PBE+D3(BJ) gives In2Si2O7 in C2/m, no. 12 (+0.75% biaxial strain in the (100) plane) a volume of 12.4 Å³/atom. Experiment gives unstrained In2Si2O7 (C2/m) a volume of 11.89 Å³/atom (300 K, diffraction).

DFT (PBEsol) gives IrCo3 in P-6m2 a lattice constant a of 2.581 Å, a lattice constant c of 8.043 Å, a density of 13.20 g/cm³, a mean distance to the nearest neighbour of 2.465 Å, a shortest distance from Co to its first shell of neighbours of 2.427 Å and a longest distance from Co to its first shell of neighbours of 2.581 Å.

SevenNet-0 (machine-learned potential) predicts that CoPt3Ni4Si8 in Cm, no. 8 (-0.5% uniaxial strain along [001]) has an energy relative to the unstrained cell of 0.089 meV/atom and a uniaxial stress, positive in tension of -0.411 GPa.

DFT (PBEsol) predicts that ordered Si0.5Ge0.5 in Pmma, no. 51 has a lattice constant a of 3.917 Å, a lattice constant b of 3.923 Å, a lattice constant c of 5.541 Å, a density of 3.928 g/cm³ and a mean distance to the nearest neighbour of 2.383 Å.

DFT (PBEsol) predicts that alpha-quartz SiO2 (remark: without LO-TO splitting) has a top optical phonon of 1140 cm-1. Experiment gives SiO2 (P3221) a highest zone-centre phonon of 1157 cm⁻¹ (1.5 K, infrared reflectivity fit).

GW (G0W0 from PBE) predicts that cubic CaF2 has a computed smallest direct gap of 10.93 eV. Experimentally, it has a smallest direct gap of 12.1 eV (far-UV reflectance).

DFT (PBEsol) predicts that MgLaYO4 in I4mm, no. 107 (on the lattice of MgLaScO4) has a mean distance to the nearest neighbour of 2.034 Å and a mean distance from the Y site to its first shell of neighbours of 2.162 Å.

MACE-MPA-0 (machine-learned potential) gives In2AlGaSe6 in P1, no. 1 a bulk modulus of 23 GPa.

r2SCAN meta-GGA predicts that ordered Sn0.5Ge0.5O2 in Cmmm, no. 65 has a computed band gap of 1.77 eV.

DFT (PBEsol) gives Pb4SeSTe2 in P2/m, no. 10 a shear modulus (Hill average) of 28.68 GPa, a Young's modulus (Hill average) of 72.29 GPa, a Poisson's ratio (Hill average) of 0.260, a longitudinal speed of sound in a polycrystal of 3.275 km/s and a transverse speed of sound in a polycrystal of 1.865 km/s.

MS2 predicts that SnSSe in P63mc, no. 186 (on the lattice of WSSe) has a density of states at the Fermi level of 0.522 states/eV per atom.

DFT (PBEsol) gives LaLuAl2O6 in Imm2 (-0.5% biaxial strain in the (100) plane) an energy relative to the unstrained cell of 0.829 meV/atom and a mean in-plane stress, positive in tension of -2.241 GPa.

DFT (PBEsol) predicts that ordered CdSe0.75S0.25 in Pm-3m, no. 221 has a volume of 21.6 Å³/atom.

DFT (PBEsol) predicts that SnSi2O6 in C2, no. 5 (-1.2% biaxial strain in the (100) plane) (remark: doubtful) has a hole mass (harmonic mean over directions) of 2.857 m_e.

PET-OMat-S (machine-learned potential) gives Na4HgSb2 in R-3m, no. 166 a shear modulus (Hill average) of 7.78 GPa, a Young's modulus (Hill average) of 20.16 GPa, an elastic constant C11 of 32.47 GPa, an elastic constant C12 of 7.97 GPa, an elastic constant C13 of 4.80 GPa and an elastic constant C33 of 48.81 GPa.

PET-MAD-S 1.6 (machine-learned potential) predicts that GaAl3As4 in Amm2 (+1.2% biaxial strain in the (100) plane) has a lowest optical phonon at the zone centre (negative if imaginary) of 68.35 cm⁻¹.